Simulation summary

Formula  Symmetry  System  Method  Remark  Result  observed
NiTeO4  P21/c  -  spin-polarised G₀W₀@HSE06  -  HSE06+G0W0 offset of the lowest empty d level above the conduction band minimum 2.78 eV  -
BaTeS3  Pnma  -  diffusion Monte Carlo on cohesion (with LDA's fixed nodes, against r²SCAN+rVV10)  -  diffusion Monte Carlo correction to the cohesive energy -0.27 eV per atom  -
GaAlSb2  R3m  gap: own, wavelength: 589, thickness: 500  r²SCAN with independent particles and HSEsol's gap, at long wavelengths  -  long-wavelength refractive index (IPA) 3.41; independent-particle birefringence Δn in the long-wavelength limit 0.020  -
Li4B2O5  C2/c  -  r2SCAN  -  V/N 8.8 Å^3/atom  -
magnesite (MgCO3)  R-3c  -  r²SCAN+rVV10  -  V/N 9.2 Å^3/atom  volume 9.31 Å³/atom (297 K, diffraction)
MnFe  Pmma  (1 0 0)-oriented surface  r2SCAN  -  work function Φ 4.43 eV  -
wolframite-type GaTaO4  -  (0 1 0)-oriented surface  r2SCAN  -  surface energy 0.91 J/m^2  -
Ba3MgTaNbO9  P3m1  (01-11)-oriented surface  r2SCAN  -  surface energy 1.16 J/m^2  -
Na2NiSn3O8  R3m  -  HSE06  -  calculated band-gap energy 3.65 eV  -
Zn2SiTe4  I-42m  -  HSE06 with spin-orbit coupling  -  Eg (HSE06+SOC) 1.67 eV; VB-edge spin splitting Δv from HSE06 0.000 meV; VBM k-linear spin-splitting strength (HSE06+SOC) 0.13 eV Å; proportion of Rashba-type spin texture at the VB edge calculated with HSE06 0.00 %; HSE06 spin-splitting energy ΔE at the CBM 1 meV; HSE06 k-linear spin-splitting coefficient at the CBM 0.08 eV Å  -
C12N2Br2F8  P21/c  (10-2) surface  r²SCAN+D4  -  surface energy 0.16 J/m^2  -
C6O2F4  P21/c  (20-1) surface  r²SCAN+rVV10  -  surface energy 0.13 J/m^2  -
Fe3Sn  Pm-3m  -  r2SCAN  -  maximum local magnetic moment 2.81 μ_B; magnetic polarization J 1.65 T; absolute value of the spin polarization at EF 14 %  Fe3Sn (D0_19, P63/mmc): ordered moment 2.27 μB (for Fe, 77 K); Fe3Sn (P63/mmc): saturation magnetisation 1.48 T (300 K)
Ba6Y2Al4O15  P2/c  -  r2SCAN  -  V/N 15.7 Å^3/atom  -
Li2InAlS4  I-4  -  r2SCAN  -  ρ 2.77 g cm⁻³; signed distance to the hull of all other phases (positive above) 1 meV per atom; cohesion energy 3.92 eV per atom  -
Mo2O3  R-3c  -  r2SCAN  -  E_f -1.87 eV per atom  -
Y2AuS  Cmcm  -  r2SCAN  -  net spin moment 0.00 μB/atom  -
TiIrSi  Pnma  -  r2SCAN  -  shear modulus 112 GPa; modulus of elasticity 288 GPa  -
Ba4Ga3Si  Pmm2  no spin  r2SCAN  -  shear modulus 12.6 GPa; modulus of elasticity 32.3 GPa  -
Mn7C3  Pnma  -  r2SCAN  -  V/N 10.2 Å^3/atom  volume 9.47 Å³/atom (diffraction)
Tc3P  I-42m  -  r²SCAN+DMFT at 600 K with a fixed double counting  -  relative DMFT spectral weight of the magnetic ions at the poorer gap edge (taken as 0 for no gap or a gap set by a wide band) 0.00 %  -
CuSCN  P63mc  -  HSE06  -  calculated band-gap energy 3.20 eV  band gap 3.6 eV
Fe4Ni15Rh  P4/mmm  -  r2SCAN  -  incompressibility 213 GPa  -
Ra3CrS5  P63/mcm  -  r2SCAN  -  ρ 6.11 g cm⁻³; signed distance to the hull of all other phases (positive above) 76 meV per atom; cohesion energy 4.26 eV per atom; density of states at the Fermi level 0.07 per eV per atom  -
FeCuAl  P4/nmm  -  r2SCAN  -  calculated band-gap energy 0.00 eV  -
NaCdAs  P4/nmm  -  r²SCAN+rVV10  -  net spin moment 0.00 μB/atom  -
elpasolite Cs2NaYF6  Fm-3m  -  r²SCAN+rVV10  -  ρ 4.55 g cm⁻³; signed distance to the hull of all other phases (positive above) -28 meV per atom; cohesion energy 4.89 eV per atom  -
BiCu3Se4  I-42m  -  r2SCAN  -  net spin moment 0.00 μB/atom  -
Mn5SiB2  I4/mcm  -  r2SCAN  -  E_f -0.35 eV per atom  -
LuMnPb2  Pbam  -  r2SCAN  -  calculated band-gap energy 0.00 eV  -
Sr2CuTeO6  I4/m  -  the RPA on the spins' coupling (on r²SCAN+U's orbitals)  too small to rank the orders  energy of antiparallel relative to parallel spins in the random phase approximation -4 meV per magnetic atom  -
MgCdO2  R-3m  -  AFQMC on cohesion (with the RPA's size correction)  -  cohesive energy from auxiliary-field quantum Monte Carlo 4.13 eV per atom; fraction of the cohesive energy due to electron correlation 40 %  -